formula & space group & case & observed & theory & remark & result \\
\hline
InAl2N3 & Imm2 & +1% biaxial strain in the (010) plane, other dimensions held & - & DFT-HSE06 & - & computed VBM–CBM gap 2.85 eV \\
GeSi2Ti2 & #71 & - & - & HSEsol & - & mean atomic volume 14.9 Å3/atom \\
YIn3GaN5 & R3m & - & - & DFT-PBEsol & - & lowest optical phonon frequency at Γ (imaginary shown as negative) 39.06 cm⁻¹ \\
Ga3As2Sb & Pmn21 & on the lattice of Al3As2Sb & - & DFT-r2SCAN & - & computed smallest direct gap 0.183 eV \\
As4GeHg2Si & #121 & - & - & DFT-PBEsol & - & incompressibility 62 GPa \\
Cd3HgSeTe3 & #156 & - & - & PET-OMAD-S+D3(BJ) (machine-learned potential) & - & arithmetic mean of the Voigt and Reuss shear moduli 11.53 GPa; polycrystalline Young's modulus (Hill) 31.99 GPa; elastic stiffness c11 63.79 GPa; elastic stiffness c12 45.01 GPa; elastic stiffness c13 32.42 GPa; elastic stiffness c33 79.63 GPa \\
AsLi2PZn2 & #8 & uniaxially strained by -1.2% along [100] & - & DFT-PBEsol & - & lowest optical phonon frequency at Γ (imaginary shown as negative) 84.86 cm⁻¹ \\
ordered Hf0.5Zr1.5Ni & #99 & - & - & DFT-r2SCAN & - & formation energy per atom -0.25 eV atom⁻¹ \\
BaPtTe6 & #2 & - & - & DFT-r2SCAN & - & formation energy per atom -0.51 eV atom⁻¹ \\
zinc-blende CdSe & #216 & biaxial ε_∥ = +2.4%, (110) plane & unstrained CdSe (P63mc): volume 28.05 Å³/atom (diffraction) & DFT-PBEsol & - & mean atomic volume 28.9 Å3/atom \\
ilmenite NiTiO3 & R-3 & +4.5% uniaxial strain along [1-100] & unstrained NiTiO3 (R-3): highest zone-centre phonon 705 cm⁻¹ (powder, Raman spectroscopy) & PET-OMat-S (machine-learned potential) & not the ground state; without LO-TO splitting & highest Γ-point phonon frequency 673 cm⁻¹ \\
Cd2TaTi & #123 & - & - & PBEsol+SOC & - & D(E) averaged from about 0.2 eV below to about 0.2 eV above E_F 0.899 states/eV per atom; largest on-site spin moment 0.685 μB; max. abs. orbital moment on a single atom 0.012 μB \\
Al2O3 & P63/mmc & - & Al2O3 (R-3c): volume 8.50 Å³/atom (diffraction) & DFT-PBEsol & - & mean atomic volume 9.1 Å3/atom \\
BaBiO6P & #149 & - & - & PET-MAD-S 1.6+D3(BJ) (machine-learned potential) & - & elastic stiffness c44 36.49 GPa; VRH Poisson's ratio 0.323; longitudinal sound velocity v_l (polycrystalline) 5.148 km s⁻¹; transverse acoustic velocity v_T in polycrystalline form 2.632 km s⁻¹; Debye temperature Θ_D from the average sound velocity 360.0 K \\
Al2Cu2IrPtTi2 & #115 & - & - & DFT-r2SCAN & - & mean atomic volume 14.1 Å3/atom \\
FeGaGe & F-43m & - & - & PET-OMat-S (machine-learned potential) & - & mean atomic volume 15.3 Å3/atom \\
Ba2Cu2CoO2Se2 & I4/mmm & - & - & DFT-PBEsol & - & lowest optical phonon frequency at Γ (imaginary shown as negative) 60.98 cm⁻¹ \\
Fe2PdPt5 & #139 & - & - & DFT-r2SCAN & not the ground state & ρ 16.91 g/cc; mean nearest-neighbour (NN) spacing 2.746 Å; a 5.497 Å; lattice parameter c 7.757 Å; mean Pd-site bond distance (CN = 12) 2.747 Å \\
F5PdRb2 & #123 & at p = 5 GPa & - & DFT-r2SCAN & - & a 5.632 Å; lattice parameter c 4.157 Å; ρ 4.688 g/cc; mean nearest-neighbour (NN) spacing 2.182 Å; minimum first-shell distance around Rb 2.816 Å; maximum distance from Rb to its first-shell neighbors 2.879 Å \\
AsC2SnTa4 & #187 & - & - & DFT-PBEsol & - & lowest optical phonon frequency at Γ (imaginary shown as negative) 70.53 cm⁻¹; e-ph resistivity at 300 K (I ∥ ab) 18.58 μΩ-cm; phonon-induced electrical resistivity in the c direction at 300 K 46.05 μΩ-cm; e-ph coupling constant 0.519; electron mean free path λ (300 K) 5.919 nm \\
ordered Mg0.5Zn0.5O & #187 & at p = 4 GPa & Mg0.5Zn0.5O (alloy, P63mc): band gap 4.5 eV (film) & Hartree-Fock & - & computed smallest direct gap 12.72 eV \\
At2Zn & #122 & - & - & DFT-PBEsol & - & ε_s 8.2 \\
AlNi2Ta & #225 & - & band gap 0 eV (Heusler, a metal, no gap) & HISS & - & computed VBM–CBM gap 0.00 eV \\
CdF6GaIn & #149 & - & - & DFT (LDA) & - & CBM effective mass 0.50 m_0 \\